Calculated properties

At the r2SCANh level, trigonal K3V5O14 (potassium pentavanadate) [P31m] shows a theoretical direct band gap of 3.35 eV, a theoretical density of 3.04 g/cm^3 and an energy above the convex hull of competing phases of -12 meV/atom.
According to r2SCAN, with independent particles, rhombohedral Co2Fe2Ge [R-3m] has an Im(ñ) of the film at 193 nm of 1.84 and a n_film(193 nm) of 1.92.
According to HSE, trigonal FeCu2F9 [P-3m1] has a highest Γ-point phonon frequency without LO–TO splitting (HSE06) of 645 cm⁻¹, a HSE06 integrated intensity of the strongest infrared band of 3319 km/mol per formula unit, a HSE06 total integrated infrared absorption intensity per unit volume of 39.44 km/mol per Å³, a HSE06 intensity of the strongest IR band as a share of the total IR intensity of 52 % and a wavenumber of the most intense infrared band calculated with HSE06 of 531 cm⁻¹.
At the r²SCAN level, monoclinic Rb2Sb4O11 (20-1) [C2/m] shows an IP of 6.22 eV.
According to r2SCAN+rVV10, orthorhombic NaSb3O4Br2 [Amm2] has a net spin moment of 0.00 Bohr magnetons per atom.
According to HSE, NaLaScSbO6 [Pc] has a theoretical band gap of 5.65 eV.
At the r2SCAN+DMFT at 600 K with a fixed double counting, paramagnetic, with an assumed rate for phonons level, orthorhombic Fe4Mn [Fmmm] shows a DMFT resistivity at 600 K of 73 μΩ·cm and a thermopower at 600 K from DMFT of -0.4 μV K⁻¹.
At the r²SCAN level, rhombohedral Al3Pd4Ge [R3] shows a shear modulus of 70 GPa and an elastic modulus (E) of 183 GPa.
At the HSE level, orthorhombic CdBaO2 [Pnma] shows a theoretical direct band gap of 2.39 eV and a bandgap calculated with spin–orbit coupling (SOC) of 2.28 eV.
Measurements on Sr2Ga2S5 (Pbca) find a volume of 23.40 Å³/atom (diffraction). At the r²SCAN level, Sr2Ga2S5 [Pbca] shows an average volume per atom of 23.6 Å³ per atom.
According to the Boltzmann equation for a metal (on r2SCAN's electron-phonon coupling, with PBEsol's spin-orbit correction), rhombohedral Ta2Zr3C5 [R-3m] has an electron λ_mfp (300 K, r2SCAN, any SOC correction applied) of 6.1 nm, a phonon-limited electrical resistivity at 300 K (r2SCAN, including any spin-orbit correction) of 23.66 μΩ·cm, a r2SCAN resistivity of a square wire of width 8 nm at 300 K, including any spin-orbit correction of 43.0 μΩ·cm, an electron mean free time in the Drude model at 300 K of 7.88 fs, a maximum-to-minimum directional resistivity ratio from r2SCAN with any spin-orbit coupling correction of 1.05 and an electrical resistivity due to phonon scattering at 300 K in the direction of highest conductivity (r²SCAN plus any spin-orbit coupling correction) of 22.97 μΩ·cm.
According to rev-vdW-DF2, trigonal SiTe (silicon monotelluride) [P-3m1] has a theoretical density of 4.63 g/cm^3, an energy above the convex hull of competing phases of 83 meV/atom and a density of states at the Fermi energy of 0.09 per eV per atom.
At the r²SCAN level, tetragonal SnPd5As [P4/mmm] shows an average interband ε_2 from 800 to 2500 nm of 33.6, a mean absorption cross section per unit volume of a small sphere in water at wavelengths from 700 to 1350 nm of 4.8 μm² per μm³ and a mean absorption cross section per unit volume of a small sphere in water at wavelengths from 400 to 700 nm of 18.3 μm² per μm³.
At the r2SCAN+U level, YCrO4F [P21/c] shows a formation enthalpy of -2.80 eV atom⁻¹.
At the OFR2 level, orthorhombic Ni5Mn [Cmmm] shows an average volume per atom of 10.8 Å³ per atom.
At the r²SCAN level, tetragonal NbBa2O4 [I4/mmm] shows a largest site-resolved magnetic moment of 0.25 μB, a magnetic polarization J of 0.00 T, an abs(P(E_F)) of 0.00 % and an energy of the lowest non-ferromagnetic order relative to the ferromagnetic state of -10 meV per magnetic atom.